compound, space group, system, method, remark, result, experiment
(10-10) Nb₄SiC₃ MAX phase surface, -, -, r2SCAN, -, ΔE_CO* (r2SCAN) -1.409 eV, -
Zn4InGaO7, P63/mmc, -, r2SCAN, -, ρ 6.06 g/cm^3; energy above the lowest-energy combination of other phases 13 meV/atom; cohesive energy E_c 4.15 eV/atom, -
Cs3AcF6, P21/c, -, "an optimally tuned hybrid (PBE-based, with a spin-orbit correction)", -, theoretical difference between the minimum direct gap and the fundamental gap with the optimally tuned hybrid functional 0.00 eV, -
(110) V₃Hf₃N surface, Fd-3m, -, r2SCAN+rVV10, -, surface formation energy 2.6 J m-2, -
Ti2ZnN, Cmcm, -, r2SCAN, -, shear elastic modulus 111 GPa; Young's modulus (Y) 272 GPa, -
Nb₂Ta₅, I4/mmm, -, r2SCAN, -, compression modulus 195 GPa, -
D022 Al₃V, -, no spin, r2SCAN, -, E_f -0.3 eV/atom, "Al3V (I4/mmm): formation enthalpy -111 kJ/mol (at 298 K, by calorimetry)"
Cu2HgSiSe3S, Cm, neutral S vacancy, HSE06, -, ΔM_tot per vacancy 0.00 Bohr magnetons, -
Sn₇FeBa₂₄O₄₀, C2, -, r2SCANh, the magnetic order is undecided, maximum magnetic moment on an individual atom 2.94 Bohr magnetons; μ_0M_s 0.03 T, -
NiZrO3, R-3, -, r2SCAN+U, -, maximum magnetic moment on an individual atom 1.71 Bohr magnetons; μ_0M_s 0.00 T; ferromagnetic stabilization energy relative to the lowest competing magnetic order -2 meV per magnetic atom, -
V₂₄AlBi₇O₇₂, C2, -, r2SCAN, -, ρ 4.18 g/cm^3; energy above the lowest-energy combination of other phases 51 meV/atom; cohesive energy E_c 5.54 eV/atom, -
Mo₂NbTi₂, R-3m, -, r2SCAN, -, compression modulus 177 GPa, -